Simulation summary

TaNb4P5 in Amm2, no. 38
functional: PET-OMat-S (machine-learned potential)
remark: without LO-TO splitting
maximum zone-center phonon frequency (no LO-TO splitting): 379 cm-1

LaPtSb in P-6m2, no. 187
functional: PET-MAD-S 1.6 (machine-learned potential)
incompressibility: 83 GPa

Zn2SSe in P3m1, no. 156, +1% biaxial strain in the (0001) plane
functional: r²SCAN
calculated bandgap: 2.07 eV

rock-salt nickel oxide, +1.6% biaxial strain in the (110) plane
functional: rigid-ion Morse (force field)
remark: not the ground state
volume: 9.4 A^3/atom
experiment: unstrained NiO (Fm-3m): volume 9.11 Å³/atom (diffraction)